crystal & space group & case & theory & remark & result & expt. \\
\hline
aluminum monosulfide & Pnnm, No. 58 & - & r2SCAN & - & volume 23.2 Å³/atom & - \\
Cu$_4$Ag$_4$Ge & I4/mmm, No. 139 & - & r2SCAN & doubtful & density of states within about 0.2 eV of the Fermi level 0.244 states/eV per atom & - \\
Al$_6$Si$_5$ & R$\bar{3}$c, No. 167 & biaxially strained by -2.4% in the (0001) plane, cell otherwise fixed & DD-RSH-CAM & - & calculated smallest direct gap 1.105 eV & - \\
Ti$_2$VSi$_2$ & P4/mbm, No. 127 & -0.5% [110] uniaxial strain & r2SCAN & - & mean transverse strain 0.136 % & - \\
Pb$_3$Sn$_3$S$_2$Se$_4$ & P$\bar{3}$m1, No. 164 & - & SG4 & - & volume 26.1 Å³/atom & - \\
SrSnO3 & Imma & +6.75% shear strain between [001] and [100] & PBEsol & - & calculated band gap 1.95 eV & unstrained SrSnO3 (perovskite, Pnma): optical gap 4.06 eV \\
RhTeS$_2$ & C2/m, No. 12 & under biaxial strain of +2.4% in the (001) plane & r2SCAN & without LO-TO splitting & highest zone-center phonon 352 cm-1 & - \\
SeO2 & P212121 & - & PET-OMAD-S (machine-learned potential) & - & volume 14.8 Å³/atom & SeO2 (P42/mbc): volume 14.75 Å³/atom (286 K, diffraction) \\
LuScB$_2$O$_6$ & R$\bar{3}$, No. 148 & - & HSE06+BSE & doubtful & binding energy of the lowest direct exciton 0.976 eV; energy of the lowest bright exciton 5.612 eV; refractive index at 589 nm with excitons 1.918 & - \\
RbLiGeF6 & P312 & - & PBEsol & - & electron effective mass 0.70 m_e & - \\
LiYAuIn & F$\bar{4}$3m, No. 216 & at the lattice parameters of LiYAuAl & r2SCAN & - & calculated smallest direct gap 1.268 eV & - \\
titanium monosulfide & P6$_3$/mmc, No. 194 & - & AM05 & - & calculated band gap 0.00 eV & - \\
alpha-PbO2-type GeO2 & Pbcn & +3.6% shear strain between [001] and [010] & rigid-ion Morse (force field) & - & energy relative to the unstrained cell 4.655 meV/atom; shear stress 4.388 GPa & - \\
Al4NP3 & P3m1 & - & GFN1-xTB (tight binding) & - & elastic constant C44 27.96 GPa; Poisson's ratio (Hill average) 0.306; Vickers hardness (empirical estimate) 4.887 GPa; longitudinal speed of sound in a polycrystal 7.094 km/s; transverse speed of sound in a polycrystal 3.752 km/s; elastic Debye temperature 464.7 K & - \\
B2AsSb & R3m & -1.5% uniaxial strain along [1-100] & LDA & - & volume 15.1 Å³/atom & - \\
Pb$_2$CaAsBr$_2$Cl & P4/mmm, No. 123 & at the lattice parameters of Pb$_2$CaSbBr$_2$Cl & PBEsol & - & density of states within about 0.2 eV of the Fermi level 0.128 states/eV per atom & - \\
Mo & Im-3m & +0.5% uniaxial strain along [110] & r2SCAN & - & resistivity at 300 K 5.4 μΩ cm & unstrained Mo (bcc, Im-3m): resistivity 5.03 μΩ cm (273 K) \\
MgBi2Te4 & R-3m & - & rVV10 & - & bulk modulus 36 GPa & - \\
Cd5ZnTe3SSe2 & Cm & - & mBEEF & doubtful: it includes the strain energy of another functional's geometry & formation energy -0.61 eV/atom & - \\
La$_4$CuAl & P4/mmm, No. 123 & - & PBEsol & - & density 6.590 g/cm³; mean distance to the nearest neighbour 3.155 Å; lattice constant a 3.772 Å; lattice constant c 11.44 Å; mean distance from the Al site to its 8 nearest neighbours 3.185 Å & - \\
MgHfN$_2$ & I4$_1$/amd, No. 141 & +2.4% [100] uniaxial strain & SCAN0 & - & calculated band gap 2.67 eV & - \\
InGa$_2$AlO$_6$ & R$\bar{3}$, No. 148 & under biaxial strain of +0.75% in the (0001) plane & PBEsol & - & volume 10.7 Å³/atom & - \\
GaAlPSb & P$\bar{4}$m2, No. 115 & external pressure of 1.5 GPa & PET-MAD-S 1.6+D3(BJ) (machine-learned potential) & - & volume 23.6 Å³/atom & - \\
TaPdCu$_4$ & F$\bar{4}$3m, No. 216 & - & BLYP & - & density of states within about 0.2 eV of the Fermi level 0.587 states/eV per atom & - \\
AgAuZnSiTe$_4$ & I$\bar{4}$, No. 82 & - & r²SCAN+D3(BJ) & doubtful: it includes the strain energy of another functional's geometry & formation energy -0.14 eV/atom & - \\
MgPd2Sb & Fm-3m & - & r²SCAN-L & - & volume 17.4 Å³/atom & - \\
Al5As4Sb & I-4 & - & MS0 & - & calculated smallest direct gap 2.230 eV & - \\
NbIrCu$_4$ & F$\bar{4}$3m, No. 216 & - & LDA & - & volume 12.2 Å³/atom & - \\
Au2ZnGeS4 & No. 121 & - & LDA & - & formation energy -0.30 eV/atom & - \\
CdZn2Se3 & P3m1 & at 4.5 GPa & r2SCAN & - & volume 23.1 Å³/atom & - \\
C$_5$H$_3$ClN$_2$O$_2$ & P1, No. 1 & external pressure of 4 GPa & SevenNet-0+D3(BJ) (machine-learned potential) & without LO-TO splitting & highest zone-center phonon 3309 cm-1 & - \\
Zn7S4Te3 & R3m & - & r2SCAN & - & electron effective mass 0.16 m_e & - \\